Experiment gives unstrained Ti2Ni (Fd-3m) a volume of 14.94 Å³/atom (diffraction). DFT (PBEsol) gives tetragonal Ti₂Ni intermetallic (space group I4/mmm) ((001) plane strained biaxially by +1.2%) a volume of 14.2 Å^3/atom.
DFT (r2SCAN) gives orthorhombic MgTaAu₂ intermetallic (space group Pmmm) a volume of 17.3 Å^3/atom.